Relaxed structures from a DFT study of interstitial Ni in GeO2 (P3121)

They can include metastable forms and reference structures, such as a clean host or a free molecule. Learned potentials proposed many of the starting structures, and made any amorphous part.

A periodic cell (Ge24NiO48), relaxed in DD-RSH-CAM with forces of up to 0.25 eV/Å left:
73
Lattice="-4.9875 -8.6387 0 -9.9751 0 0 0 0 -11.3487" pbc="T T T"
Ge -3.637 -6.183 -11.309
O -1.548 -0.293 -10.967
O -9.226 -4.73 -10.829
O -4.235 -4.665 -10.772
O -6.764 -0.376 -10.834
O -13.72 -7.275 -9.972
O -8.663 -7.316 -10.016
O -11.16 -2.955 -10.024
O -6.27 -2.954 -10.017
Ge -7.579 -8.605 -9.621
Ge -12.724 -8.588 -9.476
Ge -10.185 -4.247 -9.484
Ge -5.183 -4.151 -9.404
O -3.38 -1.448 -9.357
O -11.163 -5.55 -8.908
O -6.167 -5.493 -8.914
O -8.713 -1.238 -8.904
O -6.701 -8.128 -8.196
O -11.723 -8.138 -8.135
O -9.206 -3.847 -8.127
O -4.304 -3.582 -8.063
Ge -3.657 -1.975 -7.663
Ge -11.166 -6.617 -7.577
Ge -6.107 -6.62 -7.625
Ge -8.643 -2.322 -7.564
O -4.519 -6.873 -7.016
O -7.054 -2.609 -6.979
O -2.087 -2.556 -7.05
O -9.588 -7.079 -6.891
Ni -4.557 -0.315 -6.43
O -7.038 -6.041 -6.274
O -12.019 -6.012 -6.217
O -9.533 -1.73 -6.22
O -4.61 -1.959 -5.778
Ge -3.669 -6.227 -5.665
Ge -1.195 -1.969 -5.723
Ge -8.595 -6.28 -5.635
Ge -6.294 -2.142 -5.51
O -9.29 -4.797 -5.159
O -4.322 -4.745 -5.102
O -6.786 -0.515 -5.099
O -1.724 -0.438 -5.121
O -8.707 -7.415 -4.341
O -13.718 -7.312 -4.327
O -11.233 -3.015 -4.34
O -6.507 -3.224 -4.186
Ge -12.736 -8.604 -3.769
Ge -10.24 -4.297 -3.791
Ge -5.287 -4.364 -3.725
Ge -2.666 -0.023 -3.747
O -6.232 -5.709 -3.227
O -11.226 -5.587 -3.234
O -8.735 -1.265 -3.232
O -3.715 -1.259 -3.201
O -9.214 -3.88 -2.47
O -11.73 -8.158 -2.441
O -6.669 -8.245 -2.405
O -4.277 -3.854 -2.427
Ge -11.137 -6.646 -1.875
Ge -8.585 -2.374 -1.92
Ge -3.645 -2.349 -1.875
Ge -6.101 -6.722 -1.843
O -6.972 -2.568 -1.367
O -9.521 -6.891 -1.34
O -4.473 -6.849 -1.317
O -2.03 -2.591 -1.329
O -7.008 -6.038 -0.555
O -9.445 -1.762 -0.566
O -4.532 -1.66 -0.575
O -11.995 -5.995 -0.528
Ge -8.625 -6.246 -0.015
Ge -6.136 -1.896 -0.014
Ge -1.102 -1.909 -0.043

A periodic cell (Ge24NiO48, charge +3, atomic moments summing to 2.8 μB), relaxed in DD-RSH-CAM with forces of up to 0.10 eV/Å left:
73
Lattice="-4.9875 -8.6387 0 -9.9751 0 0 0 0 -11.3487" pbc="T T T"
Ge -8.663 -6.231 -11.264
Ge -6.331 -1.921 -11.293
Ge -1.187 -1.981 -11.244
O -4.103 -4.598 -10.999
O -2.106 -0.498 -10.932
O -9.372 -4.733 -10.849
O -6.772 -0.359 -10.785
O -13.634 -7.208 -9.975
O -6.242 -3.059 -10
O -8.681 -7.226 -9.861
O -11.233 -2.955 -9.852
Ge -7.732 -8.564 -9.356
Ge -12.683 -8.539 -9.376
Ge -10.196 -4.273 -9.382
Ge -5.147 -4.229 -9.424
O -5.952 -5.677 -9.067
O -11.212 -5.548 -8.871
O -8.667 -1.231 -8.898
O -3.714 -1.209 -8.78
O -6.527 -8.196 -8.202
O -4.08 -3.832 -8.169
O -11.655 -8.136 -8.079
O -9.102 -3.845 -8.137
Ge -5.929 -6.678 -7.634
Ge -8.499 -2.333 -7.564
Ge -11.043 -6.626 -7.529
Ge -3.528 -2.337 -7.479
O -9.382 -6.835 -7.118
O -4.343 -6.92 -7.039
O -6.875 -2.597 -7.047
O -1.899 -2.586 -7.01
O -6.858 -6.011 -6.345
O -9.363 -1.75 -6.195
O -11.86 -6.055 -6.123
O -4.393 -1.833 -6.08
Ge -8.487 -6.164 -5.813
Ge -10.96 -2.051 -5.655
Ge -13.489 -6.331 -5.641
Ge -6.052 -2.029 -5.638
O -9.072 -4.685 -5.164
O -4.181 -4.83 -5.114
O -6.676 -0.522 -5.101
O -1.532 -0.494 -5.106
O -8.585 -7.263 -4.465
O -13.655 -7.411 -4.306
O -11.16 -3.123 -4.32
O -6.174 -3.093 -4.276
Ge -7.592 -8.528 -3.963
Ge -10.121 -4.406 -3.823
Ge -5.216 -4.43 -3.818
Ge -7.703 -0.098 -3.791
O -10.961 -5.832 -3.333
O -6.264 -5.713 -3.31
O -8.768 -1.34 -3.244
O -3.791 -1.041 -3.201
O -11.694 -8.33 -2.417
O -6.918 -8.172 -2.354
O -4.224 -4.162 -2.4
O -9.287 -3.95 -2.376
Ge -11.033 -6.824 -1.943
Ge -6.188 -6.642 -1.874
Ge -8.723 -2.403 -1.899
O -4.592 -6.925 -1.306
O -7.127 -2.608 -1.282
Ni -3.366 -0.493 -1.267
O -9.492 -7.229 -1.147
O -2.286 -2.587 -1.14
Ge -3.819 -3.369 -0.98
O -11.99 -6.009 -0.733
O -7.081 -6.008 -0.555
O -9.638 -1.701 -0.587
O -4.663 -1.894 -0.545
Ge -13.534 -6.343 -0.082

A periodic cell (Ge24NiO48, charge +1, atomic moments summing to 1 μB), relaxed in r2SCAN:
73
Lattice="-4.9875 -8.6387 0 -9.9751 0 0 0 0 -11.3487" pbc="T T T"
Ge -13.548 -6.237 -11.331
Ge -11.025 -1.947 -11.331
O -9.2 -4.711 -10.863
O -4.2 -4.654 -10.876
O -6.75 -0.343 -10.868
O -1.601 -0.351 -10.802
O -8.794 -7.353 -9.998
O -6.302 -2.96 -9.967
O -13.772 -7.283 -9.923
O -11.25 -3.012 -9.94
Ge -10.22 -4.358 -9.468
Ge -5.258 -4.294 -9.514
Ge -7.767 -0.007 -9.465
Ge -2.743 -0.019 -9.516
O -6.287 -5.654 -9.057
O -11.273 -5.679 -8.974
O -3.719 -1.411 -9.035
O -8.826 -1.327 -8.975
O -9.223 -3.985 -8.054
O -11.742 -8.301 -8.048
O -6.923 -8.144 -7.978
O -4.314 -3.976 -8.048
Ge -11.151 -6.72 -7.561
Ge -6.107 -6.592 -7.588
Ge -8.624 -2.399 -7.585
Ge -3.587 -2.449 -7.596
O -4.473 -6.938 -7.055
O -6.953 -2.623 -7.082
O -9.469 -6.984 -7.005
O -1.954 -2.788 -7.024
Ni -3.352 0.001 -6.617
O -11.941 -6.015 -6.157
O -6.943 -5.849 -6.214
O -9.46 -1.699 -6.183
O -4.482 -1.655 -6.234
Ge -3.637 -6.239 -5.653
Ge -11.094 -2.044 -5.651
Ge -6.163 -1.918 -5.678
Ge -8.575 -6.19 -5.642
O -1.934 -0.493 -5.259
O -9.302 -4.662 -5.191
O -4.234 -4.652 -5.184
O -6.751 -0.336 -5.189
O -13.814 -7.312 -4.265
O -6.287 -2.96 -4.266
O -8.708 -7.227 -4.203
O -11.275 -2.984 -4.183
Ge -12.753 -8.631 -3.774
Ge -5.232 -4.28 -3.771
Ge -7.731 -8.618 -3.721
Ge -10.246 -4.343 -3.725
O -11.289 -5.678 -3.272
O -6.261 -5.627 -3.3
O -8.782 -1.355 -3.317
O -3.805 -1.285 -3.242
O -11.738 -8.294 -2.37
O -6.589 -8.286 -2.436
O -9.188 -3.983 -2.363
O -4.214 -3.926 -2.375
Ge -11.088 -6.738 -1.871
Ge -6.037 -6.69 -1.908
Ge -8.56 -2.401 -1.908
Ge -3.592 -2.368 -1.853
O -9.398 -6.977 -1.432
O -4.369 -6.916 -1.406
O -6.877 -2.613 -1.435
O -1.912 -2.586 -1.383
O -6.899 -6.051 -0.506
O -11.864 -6.025 -0.454
O -9.357 -1.721 -0.485
O -4.411 -1.66 -0.458
Ge -8.579 -6.27 -0.037
Ge -6.1 -1.899 -0.019
